indium scandium oxide (InSc3O6) (space group R3) by GGA-PBEsol -> a-axis lattice constant 5.364 Å, cell parameter along the c axis 14.31 Å, volumetric mass density 4.830 g/cm3, mean nearest-neighbour (NN) spacing 2.067 Å, mean bond length at the Sc site for 6-fold coordination 2.125 Å
Ti5SiN8 (space group I-4) by r²SCAN -> a-axis lattice constant 7.012 Å, cell parameter along the c axis 6.916 Å
Sc2Ni2Sn (space group P4/mbm) by GGA-PBEsol -> a-axis lattice constant 7.008 Å, cell parameter along the c axis 3.356 Å, volumetric mass density 6.570 g/cm3, mean nearest-neighbour (NN) spacing 2.592 Å, min. internuclear distance 2.450 Å [expt.: a = 7.093, c = 3.38 Å (diffraction)]
palladium ditelluride (space group Pa-3) by GGA-PBE -> a-axis lattice constant 6.686 Å, volumetric mass density 8.037 g/cm3, mean nearest-neighbour (NN) spacing 2.765 Å, mean bond length at the Te site for 4-fold coordination 2.819 Å [expt.: PdTe2 (Cd(OH)2 (C6) type, P-3m1): density = 8.3 g/cm³ (single crystal, X-ray density)]
gallium aluminum arsenide (Ga4Al3As7) (space group Cm), P_As (site 3 of 7), 1 out of 21 by r²SCAN -> a-axis lattice constant 6.933 Å, unit-cell parameter b 4.002 Å, cell parameter along the c axis 22.98 Å, ⟨d⟩ from the doped site to its 4 NNs 2.386 Å, ΔV/V (per-atom volumes) -0.568 %
Si2CGe (space group P-4m2), P_C, 1 out of 8 by GGA-PBEsol -> a-axis lattice constant 3.508 Å, cell parameter along the c axis 5.033 Å, ⟨d⟩ from the doped site to its 4 NNs 2.351 Å, ΔV/V (per-atom volumes) 3.978 %
CdMgCl4, sheet by GGA-PBE -> a-axis lattice constant 3.769 Å, unit-cell parameter b 6.572 Å, mean nearest-neighbour (NN) spacing 2.559 Å, vertical distance between the top and bottom atoms 2.856 Å, mean bond length at the Mg site for 6-fold coordination 2.546 Å
ruthenium niobium oxide (RuNbO4) (space group Cmmm) by GGA-PBEsol -> a-axis lattice constant 6.493 Å, unit-cell parameter b 6.594 Å, cell parameter along the c axis 3.092 Å, volumetric mass density 6.471 g/cm3, mean nearest-neighbour (NN) spacing 1.996 Å, mean bond length at the Nb site for 6-fold coordination 2.007 Å
ordered GeTe0.25Se0.75 (space group R3m), Bi_Te, 1 out of 4 by GGA-PBEsol -> a-axis lattice constant 7.936 Å, cell parameter along the c axis 10.21 Å, ⟨d⟩ from the doped site to its 6 NNs 2.868 Å, ΔV/V (per-atom volumes) 0.036 %
Al8As7Sb (space group C2), Sn substituting for As (site 1 of 4), 3.57% Sn by r²SCAN -> a-axis lattice constant 12.88 Å, unit-cell parameter b 5.778 Å, cell parameter along the c axis 11.49 Å, ⟨d⟩ from the doped site to its 4 NNs 2.641 Å, ΔV/V (per-atom volumes) 0.889 %
ordered In0.5Al0.5As (space group R3m) by GGA-PBEsol -> a-axis lattice constant 4.161 Å, cell parameter along the c axis 40.80 Å
Sc2PCl2I, Br substituting for I in a sheet, 1 in 4 by GGA-PBEsol -> a-axis lattice constant 3.685 Å, unit-cell parameter b 7.157 Å, vertical distance between the top and bottom atoms 8.697 Å, ⟨d⟩ from the doped site to its 3 NNs 2.786 Å, per-atom area change ΔA/A_0 -1.445 %
cadmium germanium diarsenide (space group Amm2), Al_Ge (site 2 of 2), 1 out of 8 by GGA-PBE -> a-axis lattice constant 8.472 Å, unit-cell parameter b 8.328 Å, cell parameter along the c axis 12.11 Å, ⟨d⟩ from the doped site to its 4 NNs 2.512 Å, ΔV/V (per-atom volumes) -0.602 %
ordered Hf0.25Ti0.75Si2 (space group C222), Ga_Si (site 1 of 3), 1 out of 16 by GGA-PBEsol -> a-axis lattice constant 8.315 Å, unit-cell parameter b 8.640 Å, cell parameter along the c axis 4.851 Å, ⟨d⟩ from the doped site to its 10 NNs 2.711 Å, ΔV/V (per-atom volumes) 1.057 %
Ga2AlP2As (space group P3m1), Sn_P (next to 1 Al and 3 Ga), 25% Sn-doped by LDA -> a-axis lattice constant 3.898 Å, cell parameter along the c axis 9.909 Å, ⟨d⟩ from the doped site to its 4 NNs 2.625 Å, ΔV/V (per-atom volumes) 5.617 %
niobium tungsten selenide (NbW3Se8) (space group Pm) by r²SCAN+D3(BJ) -> a-axis lattice constant 5.999 Å, unit-cell parameter b 3.326 Å, cell parameter along the c axis 12.70 Å, volumetric mass density 8.394 g/cm3, mean nearest-neighbour (NN) spacing 2.551 Å, cell angle beta (conventional cell) 94.85 °
Li2TaSbO6 (space group R-3) by GGA-PBE -> a-axis lattice constant 5.214 Å, cell parameter along the c axis 13.77 Å
Ga2AlNAs2 (space group Imm2), Te_As (next to 4 Ga), 1 out of 10 by GGA-PBE -> a-axis lattice constant 3.737 Å, unit-cell parameter b 3.882 Å, cell parameter along the c axis 15.83 Å, ⟨d⟩ from the doped site to its 4 NNs 2.655 Å, ΔV/V (per-atom volumes) 2.292 %
HfPtSe3Te (space group P3m1), Ti_Hf, 1 out of 4 by PBE+D3(BJ) -> a-axis lattice constant 3.777 Å, cell parameter along the c axis 11.25 Å, ⟨d⟩ from the doped site to its 6 NNs 2.619 Å, ΔV/V (per-atom volumes) -2.106 %
4H-germanium (space group P6_3/mmc), Ga_Ge (site 2 of 2), 3.12% Ga-doped by r²SCAN -> a-axis lattice constant 4.000 Å, cell parameter along the c axis 13.16 Å, ⟨d⟩ from the doped site to its 4 NNs 2.432 Å, ΔV/V (per-atom volumes) -0.020 %
copper diphosphide (space group P2_1/c) by GGA-PBEsol -> a-axis lattice constant 5.742 Å, unit-cell parameter b 4.764 Å, cell parameter along the c axis 7.437 Å [expt.: a = 5.8, b = 4.806, c = 7.526 Å (X-ray diffraction, on the paper's own axes)]
cadmium tin antimonide (CdSnSb2) (space group R3m), Se_Sb (next to 1 Cd and 3 Sn), 1 out of 14 by GGA-PBEsol -> a-axis lattice constant 4.635 Å, cell parameter along the c axis 22.00 Å, ⟨d⟩ from the doped site to its 4 NNs 2.834 Å, ΔV/V (per-atom volumes) -0.622 %
Mo2S3Te, sheet by GGA-PBEsol -> a-axis lattice constant 3.228 Å, unit-cell parameter b 5.550 Å, mean nearest-neighbour (NN) spacing 2.439 Å, vertical distance between the top and bottom atoms 3.498 Å, mean bond length at the S site for 3-fold coordination 2.395 Å
α-cristobalite germanium(IV) oxide, B_Ge, 1 out of 8 by GGA-PBE -> a-axis lattice constant 5.022 Å, cell parameter along the c axis 7.104 Å, ⟨d⟩ from the doped site to its 4 NNs 1.472 Å, ΔV/V (per-atom volumes) -5.051 %
rhodium ditelluride (space group Pa-3) by r²SCAN -> a-axis lattice constant 6.502 Å [expt.: a = 6.441 Å (C2, low temperature form)]
cesium trichlorochromate(II) (space group C2/m) by GGA-PBEsol (remark: not the ground state) -> a-axis lattice constant 12.42 Å, unit-cell parameter b 7.118 Å, cell parameter along the c axis 6.131 Å, volumetric mass density 3.571 g/cm3, mean nearest-neighbour (NN) spacing 2.612 Å, cell angle beta (conventional cell) 91.05 °
zincblende aluminium antimonide by GGA-PBE -> a-axis lattice constant 6.232 Å, volumetric mass density 4.082 g/cm3, mean nearest-neighbour (NN) spacing 2.698 Å, min. internuclear distance 2.698 Å [expt.: a = 6.135 Å (zinc blende), density = 4.28 g/cm³]
intermetallic Rh3Al (space group P6_3/mmc) by r²SCAN -> a-axis lattice constant 5.405 Å, cell parameter along the c axis 4.332 Å
Fe6Co2PtNi3 (space group Amm2), Ru substituting for Fe (site 2 of 3), 8.33% Ru by GGA-PBEsol -> a-axis lattice constant 3.546 Å, unit-cell parameter b 5.046 Å, cell parameter along the c axis 15.13 Å, ⟨d⟩ from the doped site to its 12 NNs 2.540 Å, ΔV/V (per-atom volumes) 0.490 %
ordered Mg0.25Zn0.75O (space group P3m1) by GGA-PBEsol -> a-axis lattice constant 3.251 Å, cell parameter along the c axis 20.73 Å
gallium aluminum nitride (Ga5AlN6) (space group P3m1) by GGA-PBEsol -> a-axis lattice constant 3.169 Å, cell parameter along the c axis 15.46 Å
tin platinum selenide (Sn3PtSe8) (space group P-3m1) by r²SCAN+rVV10 -> a-axis lattice constant 3.797 Å, cell parameter along the c axis 24.04 Å